r2SCAN predicts that LiFeF4 in Cmmm has a cell volume per atom of 10.8 Å³ per atom.
r2SCAN+D3(BJ) predicts that TiPt2Se4Te2 in P-3m1 (+1% uniaxial strain along [11-20]) has a cell volume per atom of 23.0 Å³ per atom.
PET-MAD-S 1.6 (machine-learned potential) gives SeSr in R3m, rhombohedral a cell volume per atom of 31.0 Å³ per atom. Measurements on SeSr (Fm-3m) find a volume of 30.23 Å³/atom (diffraction).
LDA predicts that A15 PtTi3 ((111)-plane biaxial strain: -2%) has a cell volume per atom of 14.8 Å³ per atom. Experimentally, unstrained PtTi3 (Pm-3n) has a volume of 15.91 Å³/atom (diffraction).
PBEsol gives tiemannite (HgSe) ((110)-plane biaxial strain: +1%) a cell volume per atom of 29.1 Å³ per atom. Measurements on unstrained HgSe (F-43m) find a volume of 28.15 Å³/atom (diffraction).
PBEsol predicts that ScPdGa5 in P4/mmm has a cell volume per atom of 16.9 Å³ per atom.
r2SCAN+SOC predicts that La2Pt4ZnAg3 in C222 (+2% biaxial strain in the (100) plane) has a cell volume per atom of 20.8 Å³ per atom.
HSE06 gives Au2ZnZr in Fm-3m, cubic a cell volume per atom of 17.9 Å³ per atom.
r2SCAN predicts that WSe3 in Pm-3m has a cell volume per atom of 29.8 Å³ per atom.
r2SCAN predicts that Ta6CN5 in Amm2 has a cell volume per atom of 11.5 Å³ per atom.
optPBE-vdW predicts that Zr2HfNbSe8 in C2/m has a cell volume per atom of 25.5 Å³ per atom.
optB86b-vdW gives AsCa4Na4P3 in P-43m, cubic a cell volume per atom of 25.9 Å³ per atom.